Calculated properties

An isolated sheet of BiSb<sub>3</sub>Se<sub>4</sub>Te<sub>2</sub> was studied in GGA-PBE, where its cell parameter a equals 4.175 Å, its length of lattice vector b equals 7.258 Å, its mean nearest-neighbour (NN) spacing equals 2.854 Å, its vertical distance between the top and bottom atoms equals 7.254 Å, its d<sub>min</sub>(Sb–first shell) equals 2.712 Å and its longest Sb–neighbour distance in the first coordination sphere equals 3.143 Å.
Within GGA-PBEsol, 6R-calcium disilicide (R-3m) is found to have a cell parameter a of 3.856 Å, a cell length c of 29.91 Å, a D<sub>calc</sub> of 2.490 g/cm3 and a mean nearest-neighbour (NN) spacing of 2.591 Å. Measurements on it find a = 3.855, c = 30.6 Å (C12) and a density of 2.5 g/cm³ (298 K).
Within GGA-PBE, cubic Ho-Fe-Zn compound Ho<sub>3</sub>Fe<sub>6</sub>Zn<sub>2</sub> (Im-3m) is found to have a cell parameter a of 8.953 Å.
Within GGA-PBE, rhombohedral GeSnC<sub>2</sub> (R3m) (+0.8% strain applied along the [0001] axis) is found to have a cell parameter a of 3.421 Å, a cell length c of 17.68 Å, a D<sub>calc</sub> of 5.986 g/cm3, a mean nearest-neighbour (NN) spacing of 1.844 Å, a d<sub>min</sub>(Ge–first shell) of 2.101 Å and a longest Ge–neighbour distance in the first coordination sphere of 2.101 Å.
Within GGA-PBEsol, rhombohedral Ge<sub>2</sub>Si<sub>3</sub>C<sub>5</sub> (R3m) is found to have a cell parameter a of 3.139 Å, a cell length c of 40.00 Å, a D<sub>calc</sub> of 4.227 g/cm3 and a mean nearest-neighbour (NN) spacing of 1.793 Å.
rhombohedral Ti<sub>4</sub>CN<sub>3</sub> (R-3m) (biaxially strained by -4.5% in the (0001) plane) was studied in GGA-PBE, where its cell parameter a equals 2.882 Å, its cell length c equals 30.43 Å, its D<sub>calc</sub> equals 5.587 g/cm3, its mean nearest-neighbour (NN) spacing equals 2.084 Å, its d<sub>min</sub>(N–first shell) equals 2.081 Å and its longest N–neighbour distance in the first coordination sphere equals 2.116 Å.
Sm2Co3Ga9 (Cmcm) was studied in GGA-PBE, where its cell parameter a equals 12.82 Å, its length of lattice vector b equals 7.447 Å and its cell length c equals 9.529 Å.
Within PBE+U, orthorhombic Rb<sub>2</sub>CoSi<sub>2</sub>O<sub>6</sub> (C222<sub>1</sub>) is found to have a cell parameter a of 6.729 Å, a length of lattice vector b of 9.810 Å and a cell length c of 10.60 Å.
rhombohedral Ca<sub>2</sub>F<sub>3</sub>Cl (R3m) was studied in GGA-PBE, where its cell parameter a equals 3.899 Å, its cell length c equals 23.83 Å, its D<sub>calc</sub> equals 2.740 g/cm3, its mean nearest-neighbour (NN) spacing equals 2.382 Å, its d<sub>min</sub>(Ca–first shell) equals 2.260 Å and its longest Ca–neighbour distance in the first coordination sphere equals 2.546 Å.
Within GGA-PBE, NaCl-type lanthanum monoselenide is found to have a cell parameter a of 6.104 Å, a D<sub>calc</sub> of 6.363 g/cm3 and a mean nearest-neighbour (NN) spacing of 3.052 Å. When LaSe (Fm-3m) is measured, a = 6.067 Å (NaCl type (B1), powder, synchrotron x-ray diffraction).
In₈TeSSe₆ (Cm) (under biaxial strain of +0.8% in the (100) plane) was studied in r²SCAN+D3(BJ), where its cell parameter a equals 34.51 Å, its length of lattice vector b equals 4.074 Å, its cell length c equals 7.044 Å, its D<sub>calc</sub> equals 5.317 g/cm3, its mean nearest-neighbour (NN) spacing equals 2.643 Å and its d<sub>min</sub>(In–first shell) equals 2.558 Å.
trigonal Si<sub>6</sub>GeC<sub>5</sub> (P31m) (biaxially strained by -1% in the (0001) plane) was studied in GGA-PBE, where its cell parameter a equals 5.541 Å, its cell length c equals 5.326 Å, its D<sub>calc</sub> equals 3.532 g/cm3, its mean nearest-neighbour (NN) spacing equals 1.941 Å, its d<sub>min</sub>(Ge–first shell) equals 2.261 Å and its longest Ge–neighbour distance in the first coordination sphere equals 2.290 Å.
Within r²SCAN, orthorhombic Au-Cu-In-Sn compound Au<sub>2</sub>Cu<sub>2</sub>In<sub>3</sub>Sn (Pmm2) (biaxially strained by +1% in the (010) plane) is found to have a cell parameter a of 3.747 Å, a length of lattice vector b of 4.107 Å, a cell length c of 10.24 Å, a D<sub>calc</sub> of 10.37 g/cm3, a mean nearest-neighbour (NN) spacing of 2.701 Å and a d<sub>min</sub>(Cu–first shell) of 2.648 Å.
orthorhombic tantalum niobium tungsten oxide (Ta<sub>2</sub>NbWO<sub>8</sub>) (Imm2) (biaxially strained by -0.8% in the (001) plane) was studied in GGA-PBEsol, where its cell parameter a equals 6.897 Å, its length of lattice vector b equals 6.900 Å, its cell length c equals 5.773 Å, its D<sub>calc</sub> equals 9.266 g/cm3, its mean nearest-neighbour (NN) spacing equals 1.984 Å and its d<sub>min</sub>(O–first shell) equals 1.949 Å.
Within GGA-PBEsol, PbSnSSe (R3m) (at 1 GPa) is found to have a cell parameter a of 4.165 Å, a cell length c of 20.40 Å, a D<sub>calc</sub> of 7.102 g/cm3, a mean nearest-neighbour (NN) spacing of 2.908 Å, a d<sub>min</sub>(Sn–first shell) of 2.866 Å and a longest Sn–neighbour distance in the first coordination sphere of 2.954 Å.
Within GGA-PBEsol, tetragonal lithium bismuth niobium selenide (Li<sub>2</sub>BiNbSe<sub>6</sub>) (P4/m) (pressure: 0.5 GPa) is found to have a cell parameter a of 6.919 Å, a cell length c of 5.245 Å, a D<sub>calc</sub> of 5.221 g/cm3, a mean nearest-neighbour (NN) spacing of 2.641 Å, a d<sub>min</sub>(Nb–first shell) of 2.537 Å and a longest Nb–neighbour distance in the first coordination sphere of 2.623 Å.
Within r²SCAN, monoclinic magnesium cadmium zinc oxide (MgCd<sub>2</sub>Zn<sub>3</sub>O<sub>6</sub>) (Cm) (biaxially strained by +3.6% in the (100) plane) is found to have a cell parameter a of 11.91 Å, a length of lattice vector b of 3.462 Å, a cell length c of 8.219 Å, a D<sub>calc</sub> of 5.513 g/cm3, a mean nearest-neighbour (NN) spacing of 2.026 Å and a d<sub>min</sub>(Cd–first shell) of 2.188 Å.
Within GGA-PBE, monoclinic ScAlO<sub>3</sub> (scandium aluminate) (Cm) (biaxially strained by -2% in the (100) plane) is found to have a cell parameter a of 12.91 Å, a length of lattice vector b of 3.078 Å, a cell length c of 5.843 Å, a D<sub>calc</sub> of 3.541 g/cm3, a mean nearest-neighbour (NN) spacing of 1.872 Å and a d<sub>min</sub>(O–first shell) of 1.800 Å. In experiments on unstrained ScAlO3 (perovskite, Pnma), the density is 4.28 g/cm³.
tetragonal MgCuPCl (I-4m2) was studied in GGA-PBE, where its cell parameter a equals 4.935 Å, its cell length c equals 12.35 Å, its D<sub>calc</sub> equals 3.406 g/cm3 and its mean nearest-neighbour (NN) spacing equals 2.494 Å.
post-perovskite calcium iridate (biaxially strained by +0.5% in the (001) plane) was studied in GGA-PBE, where its cell parameter a equals 3.225 Å, its length of lattice vector b equals 9.901 Å, its cell length c equals 7.335 Å, its D<sub>calc</sub> equals 7.948 g/cm3, its mean nearest-neighbour (NN) spacing equals 2.089 Å and its d<sub>min</sub>(Ca–first shell) equals 2.331 Å. In the lab, CaIrO3 (Cmcm) shows a = 3.143, b = 9.882, c = 7.302 Å (diffraction, on the paper's own axes).
Within r²SCAN, pre-perovskite PbTiO3 (I4/m) (+2.4% biaxial strain in the (001) plane) is found to have a cell parameter a of 12.77 Å, a cell length c of 3.745 Å, a D<sub>calc</sub> of 6.593 g/cm3, a mean nearest-neighbour (NN) spacing of 1.920 Å, a d<sub>min</sub>(Ti–first shell) of 1.780 Å and a longest Ti–neighbour distance in the first coordination sphere of 1.943 Å. Experimentally, unstrained PbTiO3 (P4mm) has a density of 7.9 g/cm³ (single crystal). Experimentally, unstrained PbTiO3 (I4/m) has a = 12.385, c = 3.82 Å (293 K, diffraction).
Within GGA-PBE, zinc-blende aluminum arsenide (F-43m) (-3% strain applied along the [111] axis) is found to have a cell parameter a of 5.700 Å, a D<sub>calc</sub> of 3.658 g/cm3, a mean nearest-neighbour (NN) spacing of 2.445 Å, a d<sub>min</sub>(Al–first shell) of 2.445 Å, a longest Al–neighbour distance in the first coordination sphere of 2.476 Å and an avg. transverse strain ε<sub>T</sub> of 0.632 %. Experimentally, unstrained AlAs (cubic, F-43m) has a density of 3.76 g/cm³ (300 K). Experimentally, unstrained AlAs (zincblende, F-43m) has a = 5.66 Å (291 K).
monoclinic scandium gallium aluminum oxide (Sc<sub>2</sub>GaAlO<sub>6</sub>) (Cm) (-0.5% strain applied along the [100] axis) was studied in GGA-PBEsol, where its cell parameter a equals 11.64 Å, its length of lattice vector b equals 3.115 Å, its cell length c equals 5.828 Å, its D<sub>calc</sub> equals 4.458 g/cm3, its mean nearest-neighbour (NN) spacing equals 1.908 Å and its d<sub>min</sub>(O–first shell) equals 1.785 Å.
Within rVV10, monoclinic Sn<sub>2</sub>Ge<sub>2</sub>Se<sub>2</sub>TeS (Pm) is found to have a cell parameter a of 4.766 Å, a length of lattice vector b of 4.098 Å, a cell length c of 11.36 Å, a D<sub>calc</sub> of 5.240 g/cm3, a mean nearest-neighbour (NN) spacing of 2.689 Å and a conventional unit-cell parameter β of 90.17 degrees.
Within GGA-PBEsol, akimotoite (magnesium metasilicate) (R-3) is found to have a cell parameter a of 4.748 Å, a cell length c of 13.58 Å, a D<sub>calc</sub> of 3.773 g/cm3, a mean nearest-neighbour (NN) spacing of 1.818 Å, a d<sub>min</sub>(Mg–first shell) of 1.996 Å and a longest Mg–neighbour distance in the first coordination sphere of 2.174 Å. In experiments on it, a = 4.728, c = 13.559 Å (ilmenite type) and the density is 3.81 g/cm³ (ilmenite).
rhombohedral tin zinc telluride (SnZnTe<sub>2</sub>) (R-3m) (pressure: 3 GPa) was studied in GGA-PBEsol, where its cell parameter a equals 4.127 Å, its cell length c equals 20.49 Å, its D<sub>calc</sub> equals 7.240 g/cm3 and its mean nearest-neighbour (NN) spacing equals 2.880 Å.
Within PBE+D3(BJ), Pt4SSe4Te3 (P3m1) (-0.75% biaxial strain in the (0001) plane) is found to have a cell parameter a of 3.831 Å, a cell length c of 19.61 Å, a D<sub>calc</sub> of 10.06 g/cm3, a mean nearest-neighbour (NN) spacing of 2.571 Å, a d<sub>min</sub>(Te–first shell) of 2.631 Å and a longest Te–neighbour distance in the first coordination sphere of 2.662 Å.
Within GGA-PBEsol, WSiC2 (P3m1) (at 16 GPa) is found to have a cell parameter a of 3.027 Å, a cell length c of 21.75 Å, a D<sub>calc</sub> of 9.082 g/cm3, a mean nearest-neighbour (NN) spacing of 1.902 Å, a d<sub>min</sub>(Si–first shell) of 1.844 Å and a longest Si–neighbour distance in the first coordination sphere of 1.868 Å.
orthorhombic cadmium zinc selenide (CdZn<sub>3</sub>Se<sub>4</sub>) (Pmm2) (biaxially strained by +3.6% in the (100) plane) was studied in GGA-PBE, where its cell parameter a equals 4.024 Å, its length of lattice vector b equals 8.584 Å, its cell length c equals 6.072 Å, its D<sub>calc</sub> equals 4.943 g/cm3, its mean nearest-neighbour (NN) spacing equals 2.542 Å and its d<sub>min</sub>(Zn–first shell) equals 2.511 Å.
Within r²SCAN, orthorhombic Ta-Nb-Mo-Al compound TaNbMo<sub>2</sub>Al<sub>12</sub> (Pmmm) (-1.2% strain applied along the [100] axis) is found to have a cell parameter a of 3.746 Å, a length of lattice vector b of 7.712 Å, a cell length c of 8.423 Å, a D<sub>calc</sub> of 5.388 g/cm3, a mean nearest-neighbour (NN) spacing of 2.677 Å and a d<sub>min</sub>(Mo–first shell) of 2.619 Å.
monoclinic palladium nickel silicide (PdNi<sub>3</sub>Si<sub>4</sub>) (Pm) (biaxially strained by -1% in the (100) plane) was studied in GGA-PBE, where its cell parameter a equals 5.371 Å, its length of lattice vector b equals 3.337 Å, its cell length c equals 5.737 Å, its D<sub>calc</sub> equals 6.376 g/cm3, its mean nearest-neighbour (NN) spacing equals 2.317 Å and its d<sub>min</sub>(Si–first shell) equals 2.256 Å.
Within r²SCAN, fluorite cadmium(II) fluoride (pressure: 8 GPa) is found to have a cell parameter a of 5.296 Å, a D<sub>calc</sub> of 6.725 g/cm3, a mean nearest-neighbour (NN) spacing of 2.293 Å, a d<sub>min</sub>(Cd–first shell) of 2.293 Å, a longest Cd–neighbour distance in the first coordination sphere of 2.293 Å and a change in cell volume of -5.851 %. In experiments on CdF2 (Fm-3m) at ambient pressure, a = 5.388 Å and the density is 6.382 g/cm³ (293 K, given as specific gravity).